crystal & symmetry & system & functional & remark & atomic volume [Å3/atom] & observed \\
\hline
CdZn2O3 & Cm & -1.5% uniaxial strain along [100] & PBE+D3 & - & 13.5 & - \\
BGaP$_{2}$ & R3m, no. 160 & - & LAK & - & 16.3 & - \\
lithium & Im$\bar{3}$m, no. 229 & - & SevenNet-0 (machine-learned potential) & - & 20.1 & volume 21.63 Å³/atom (293 K, diffraction) \\
Al$_{4}$O$_{5}$ & Cmcm, no. 63 & - & LDA+U & - & 10.0 & - \\
InB5N5P & P3m1 & - & r²SCAN+D3(BJ) & - & 10.6 & - \\
BaO$_{9}$Pb$_{3}$Sr$_{2}$ & P4/mmm, no. 123 & - & r²SCAN & - & 15.4 & - \\
FeRu & Cm, no. 8 & - & GGA-PBEsol & doubtful & 11.7 & - \\
Fe2PtPd & P4/mmm & -1% biaxial strain in the (100) plane & optB86b-vdW & - & 13.4 & - \\
AlClEuF$_{4}$ & Pmmn, no. 59 & - & PBE+U & - & 15.7 & - \\
h-scandium nitride & P6$_{3}$/mmc, no. 194 & - & PET-OMAD-S (machine-learned potential) & - & 13.1 & ScN (Fm-3m): volume 11.46 Å³/atom (diffraction) \\
ILuRbSb & R3m, no. 160 & at a pressure of 4 GPa & SevenNet-0 (machine-learned potential) & - & 33.9 & - \\
NbMo3S7Se & P3m1 & at 4 GPa & PBE+D3(BJ) & - & 16.8 & - \\